NiRhH2 (R-3m); DFT (r2SCAN); calculated band gap 0.00 eV
RuAl2 (No. 139); r2SCAN+rVV10; calculated band gap 0.00 eV [measured: RuAl2 (Fddd): band gap = 0.3 eV (polycrystal, 95% dense, Arrhenius fit of resistivity above 500 K)]
orthorhombic lead chloride; hybrid DFT (HSE06); calculated band gap 4.81 eV [measured: band gap = 4.88 eV (orthorhombic, 298 K)]
Li2TiSe3 (No. 12); r2SCAN+rVV10; calculated band gap 0.61 eV
MoO2F2 (molybdenum difluoride dioxide) (No. 146); DD-r2SCANH with spin-orbit coupling; calculated band gap 6.71 eV
LiLaTa2O7 (I-4m2); DD-r2SCANH with spin-orbit coupling; calculated band gap 4.93 eV
SrCaNF (R3m); DD-r2SCANH with spin-orbit coupling; calculated band gap 3.70 eV
delafossite CuAlO2 (R-3m); hybrid DFT (HSE06); calculated band gap 3.44 eV
Li2MgPb3 (Cmmm); DFT (r2SCAN); calculated band gap 0.00 eV
CaPb2F6 (No. 189); hybrid DFT (HSE06); calculated band gap 4.11 eV
Na2TlAlTe4 (No. 121); hybrid DFT (HSE06); calculated band gap 0.91 eV
RbNaSiF6 (No. 216); hybrid DFT (HSE06); calculated band gap 9.07 eV
K3AgSe2 (No. 167); r2SCAN+rVV10; calculated band gap 2.40 eV
NaTi2S4 (P2/m); r2SCAN+rVV10; calculated band gap 0.00 eV
K2UO4 (potassium uranate) (No. 139); DD-r2SCANH with spin-orbit coupling; calculated band gap 4.53 eV
half-Heusler HfCoSb (F-43m); DFT (r2SCAN); calculated band gap 1.31 eV